First-principles data

La2Sc2Ge2N [I4/mmm] | DFT-r2SCAN | shear modulus μ 58.0 GPa | elastic modulus (E) 141 GPa | Poisson's ratio 0.22 | D$_{calc}$ 5.65 g cm⁻³ | incompressibility K 82.9 GPa | A$_{U}$ 0.51
Pt$_{4}$Pd$_{3}$Mo [I4/mmm, no. 139] | DFT-r2SCAN | shear modulus μ 86.2 GPa | elastic modulus (E) 231 GPa | Poisson's ratio 0.34 | D$_{calc}$ 16.4 g cm⁻³ | incompressibility K 238 GPa | A$_{U}$ 0.45
lanthanum oxycarbonate [Cmcm, no. 63] | DFT-r2SCAN | shear modulus μ 44.6 GPa | elastic modulus (E) 118 GPa | Poisson's ratio 0.33 | D$_{calc}$ 5.33 g cm⁻³ | incompressibility K 113 GPa | A$_{U}$ 0.71
YCoB4 [Pbam] | DFT-r2SCAN | shear modulus μ 178 GPa | elastic modulus (E) 413 GPa | Poisson's ratio 0.16 | D$_{calc}$ 5.56 g cm⁻³ | incompressibility K 198 GPa | A$_{U}$ 0.23
copper indium sulfide [R3m, no. 160] | DFT-r2SCAN | shear modulus μ 22.9 GPa | elastic modulus (E) 61.6 GPa | Poisson's ratio 0.35 | D$_{calc}$ 4.74 g cm⁻³ | incompressibility K 67.5 GPa | A$_{U}$ 1.5 [expt.: CuInS2 (I-42d): bulk modulus = 75 GPa; CuInS2 (chalcopyrite, I-42d): density = 4.75 g/cm³]
Ti$_{4}$LaCa$_{3}$O$_{12}$ [Pm, no. 6] | r²SCAN+U | shear modulus μ 97.1 GPa | elastic modulus (E) 248 GPa | Poisson's ratio 0.28 | D$_{calc}$ 4.64 g cm⁻³ | incompressibility K 188 GPa | A$_{U}$ 0.01
tetragonal lanthanum dicarbide [I4/mmm, no. 139] | DFT-r2SCAN | shear modulus μ 38.6 GPa | elastic modulus (E) 102 GPa | Poisson's ratio 0.32 | D$_{calc}$ 5.26 g cm⁻³ | incompressibility K 93.3 GPa | A$_{U}$ 5.0 [expt.: density = 5.319 g/cm³ (CaC2 type), bulk modulus = 76.3 GPa (tetragonal CaC2-type, 300 K, synchrotron powder XRD in diamond anvil cell)]
PrNaP$_{2}$S$_{6}$ [P2$_{1}$/c, no. 14] | DFT-r2SCAN | shear modulus μ 14.0 GPa | elastic modulus (E) 36.2 GPa | Poisson's ratio 0.30 | D$_{calc}$ 3.04 g cm⁻³ | incompressibility K 28.3 GPa | A$_{U}$ 1.4
CuSr$_{3}$Ba [Pm$\bar{3}$m, no. 221] | DFT-r2SCAN | shear modulus μ 9.5 GPa | elastic modulus (E) 23.8 GPa | Poisson's ratio 0.25 | D$_{calc}$ 3.21 g cm⁻³ | incompressibility K 15.9 GPa | A$_{U}$ 0.02
MnNdSi$_{2}$ [Cmcm, no. 63] | DFT-r2SCAN | shear modulus μ 68.4 GPa | elastic modulus (E) 162 GPa | Poisson's ratio 0.18 | D$_{calc}$ 5.72 g cm⁻³ | incompressibility K 84.2 GPa | A$_{U}$ 0.22
Rh$_{4}$Mn$_{3}$Zr [Im$\bar{3}$m, no. 229] | DFT-r2SCAN | shear modulus μ 82.5 GPa | elastic modulus (E) 215 GPa | Poisson's ratio 0.30 | D$_{calc}$ 9.28 g cm⁻³ | incompressibility K 179 GPa | A$_{U}$ 0.14
Au2Zn2Sn [I4/mmm] | DFT-r2SCAN | shear modulus μ 17.5 GPa | elastic modulus (E) 49.3 GPa | Poisson's ratio 0.41 | D$_{calc}$ 11.4 g cm⁻³ | incompressibility K 91.6 GPa | A$_{U}$ 7.9
Ag3Bi3ZrS8 [R-3m] | DFT-r2SCAN | shear modulus μ 19.0 GPa | elastic modulus (E) 51.4 GPa | Poisson's ratio 0.35 | D$_{calc}$ 6.18 g cm⁻³ | incompressibility K 56.9 GPa | A$_{U}$ 1.8
In$_{2}$CuPS$_{2}$ [I$\bar{4}$m2, no. 119] | DFT-r2SCAN | shear modulus μ 28.7 GPa | elastic modulus (E) 76.0 GPa | Poisson's ratio 0.32 | D$_{calc}$ 4.73 g cm⁻³ | incompressibility K 71.0 GPa | A$_{U}$ 0.91
ordered Hf$_{0.5}$Ti$_{0.5}$B$_{2}$ [P6/mmm, no. 191] | DFT-r2SCAN | shear modulus μ 259 GPa | elastic modulus (E) 582 GPa | Poisson's ratio 0.12 | D$_{calc}$ 8.11 g cm⁻³ | incompressibility K 256 GPa | A$_{U}$ 0.15
Na2MgAlF7 [Imma] | DFT-r2SCAN | shear modulus μ 45.2 GPa | elastic modulus (E) 112 GPa | Poisson's ratio 0.24 | D$_{calc}$ 2.99 g cm⁻³ | incompressibility K 71.2 GPa | A$_{U}$ 0.12 [expt.: density = 2.97 g/cm³ (weberite, calculated from X-ray cell)]
Sn$_{2}$Co$_{2}$La$_{2}$C [C2/m, no. 12] | DFT-r2SCAN | shear modulus μ 39.0 GPa | elastic modulus (E) 102 GPa | Poisson's ratio 0.30 | D$_{calc}$ 7.39 g cm⁻³ | incompressibility K 83.0 GPa | A$_{U}$ 0.44
InBi$_{3}$Se$_{6}$ [Cmc2$_{1}$, no. 36] | r²SCAN+rVV10 | shear modulus μ 15.5 GPa | elastic modulus (E) 42.0 GPa | Poisson's ratio 0.35 | D$_{calc}$ 7.08 g cm⁻³ | incompressibility K 47.2 GPa | A$_{U}$ 0.54
monoclinic InVP₂O₈ [C2/m] | r²SCAN+U | shear modulus μ 63.4 GPa | elastic modulus (E) 160 GPa | Poisson's ratio 0.26 | D$_{calc}$ 4.30 g cm⁻³ | incompressibility K 102 GPa | A$_{U}$ 0.41
Ag$_{3}$Sc$_{2}$Y$_{3}$ [Immm, no. 71] | DFT-r2SCAN | shear modulus μ 30.8 GPa | elastic modulus (E) 80.1 GPa | Poisson's ratio 0.30 | D$_{calc}$ 5.85 g cm⁻³ | incompressibility K 66.1 GPa | A$_{U}$ 0.23
Ba2PtAuIn4 [Amm2] | DFT-r2SCAN | shear modulus μ 21.0 GPa | elastic modulus (E) 55.0 GPa | Poisson's ratio 0.31 | D$_{calc}$ 8.35 g cm⁻³ | incompressibility K 45.2 GPa | A$_{U}$ 0.82
SnTaSe4 [C2/m] | r²SCAN+rVV10 | shear modulus μ 22.3 GPa | elastic modulus (E) 54.9 GPa | Poisson's ratio 0.23 | D$_{calc}$ 6.80 g cm⁻³ | incompressibility K 28.0 GPa | A$_{U}$ 2.7
GaInAg$_{2}$Ba [Imm2, no. 44] | DFT-r2SCAN | shear modulus μ 19.1 GPa | elastic modulus (E) 51.1 GPa | Poisson's ratio 0.34 | D$_{calc}$ 7.10 g cm⁻³ | incompressibility K 52.1 GPa | A$_{U}$ 1.1
C$_{6}$H$_{5}$BKN$_{3}$ [P$\bar{1}$, no. 2] | r²SCAN+rVV10 | shear modulus μ 4.5 GPa | elastic modulus (E) 11.7 GPa | Poisson's ratio 0.31 | D$_{calc}$ 1.33 g cm⁻³ | incompressibility K 9.3 GPa | A$_{U}$ 1.9